Cu<sub>3</sub>GaS<sub>4</sub> (I-42m) by r2SCAN+D3(BJ)-ATM+SOC → theoretical band gap 0.0 eV
LaIn<sub>2</sub>NC<sub>2</sub> (P-3m1) by hybrid DFT (HSE06) → theoretical band gap 0.0 eV
1T-tin(IV) sulfide, +1.6% uniaxial strain along [11-20] by HSE06+D3(BJ) → theoretical band gap 2.1 eV [experimental value: unstrained SnS2 (P-3m1): band gap = 2.2 eV (298 K, direct)]
AlB<sub>2</sub>N<sub>3</sub> (I-4m2) by hybrid DFT (HSE06) → theoretical band gap 4.6 eV
Mg<sub>4</sub>O<sub>3</sub>S (I-42m), at 12 GPa by HISS → theoretical band gap 6.3 eV
ordered HfTa<sub>1.5</sub>Nb<sub>0.5</sub>N<sub>3</sub> (P-6m2) by hybrid DFT (HSE06) → theoretical band gap 0.0 eV
SrBi<sub>2</sub>O<sub>4</sub> (R-3m) by mTASK → theoretical band gap 3.7 eV
magnesium sulphide (R3m) by GW (G0W0 from r2SCAN) → theoretical band gap 5.5 eV
Hf4ZrS9Te (P3m1), -1.5% uniaxial strain along [11-20] by HSE06+D3(BJ) → theoretical band gap 0.0 eV
Cs<sub>3</sub>ClBr<sub>2</sub> (Immm) by hybrid DFT (HSE06) → theoretical band gap 5.5 eV
Mo4N3 (I4/mmm), on the lattice of Nb4N3 by hybrid DFT (HSE06) → theoretical band gap 0.0 eV
hexagonal GOS (P-3m1) by hybrid DFT (HSE06) → theoretical band gap 3.9 eV [experimental value: optical gap = 4.6 eV (roughly, at an unstated temperature)]